First-principles data

crystal; space group; system; functional; result; experimental value
BaSi; Cmcm; at 0.5 GPa; SevenNet-l3i5 (machine-learned potential); lowest Γ-point phonon frequency excluding acoustic modes (imaginary reported as negative) 60.88 cm⁻¹; -
cubic disilver oxide; No. 225; -; PBE; atomic volume 16.2 Å³/atom; Ag2O (Pn-3m): volume = 17.50 Å³/atom (diffraction)
orthorhombic zirconium diphosphide; No. 62; -; PBE; longest Zr bond length in the first coordination shell 2.819 angstrom; -
PbHgS2; R-3m; -; LDA; atomic volume 22.3 Å³/atom; -